Calculated properties

Formula & Symmetry & Case & Functional & Remark & Atomic volume [Å³ per atom] & expt. \\
\hline
Au3BiTe4 & C2/m & - & DFT-PBEsol & - & 26 & - \\
1T-PdSe2 & - & - & OFR2 & - & 20 & PdSe2 (Pbca): volume 21.20 Å³/atom (diffraction) \\
AuNi2Zn & P4/mmm & at 7.5 GPa & hybrid DFT (HSE06) & doubtful: the cell isn't fully relaxed & 13 & - \\
CrLuRh6 & P4/mmm & - & DFT (LDA) & - & 14 & - \\
Cd3HgS2Te2 & Pm & - & MACE-MPA-0 (machine-learned potential) & - & 31 & - \\
In4SnC2S & P-6m2 & - & TM & - & 18 & - \\
FNa3Te & Pm-3m & +0.5% (001) biaxial strain & PET-MAD-S 1.6+D3(BJ) (machine-learned potential) & - & 19 & - \\
Cl4HLi5 & I4/mmm & uniaxial [110] strain of -1% & DFT (r2SCAN) & - & 15 & - \\
MgPb3Se3Te & Pm & - & DFT-PBEsol & - & 28 & - \\
C13H10N4Se5 & C2 & - & r²SCAN+D3(BJ) & - & 12 & - \\
Re2SSeTe2 & R3m & - & rVV10 & - & 22 & - \\
Cl8F3HLa4 & Imm2 & - & MACE-MPA-0+D3(BJ) (machine-learned potential) & - & 24 & - \\
CoFe3Ta4 & P4/mmm & - & DFT-PBEsol & - & 14 & - \\
CoMoTi4 & Cmmm & - & HISS+SOC & - & 15 & - \\
CdGeMn2O6 & R3 & - & DFT-PBEsol & - & 11 & - \\
MnNiRhTa & I-4m2 & - & hybrid DFT (HSE06) & doubtful: it relaxed to a cell whose proportions differ from the given one's by over 8% & 14 & - \\
Ti4GaSn & P-6m2 & -0.5% biaxial strain in the (0001) plane & MS-PBEl & - & 17 & - \\
Br6C18 & Fdd2 & at 1.5 GPa & r²SCAN+D3(BJ) & - & 18 & Br6C18 (Fdd2) at ambient pressure: volume 19.28 Å³/atom (150 K, diffraction) \\
Ga5Al2P4Sb3 & R3m & +1.2% biaxial strain in the (10-10) plane & PET-OMAD-S (machine-learned potential) & - & 24 & - \\
C4CrMo2W & Cm & - & DFT (r2SCAN) & - & 10 & - \\
PbS & Cmcm & at 4 GPa & rev-vdW-DF2 & - & 24 & PbS (Fm-3m) at ambient pressure: volume 25.98 Å³/atom (200 K, diffraction) \\
Al8W & I4/mmm & - & DFT-PBEsol & - & 16 & - \\
Al6Pt5 & Immm & - & PET-OMat-S (machine-learned potential) & - & 15 & - \\
Au2CdS4Si & I-42m & - & PET-MAD-S 1.6 (machine-learned potential) & - & 22 & - \\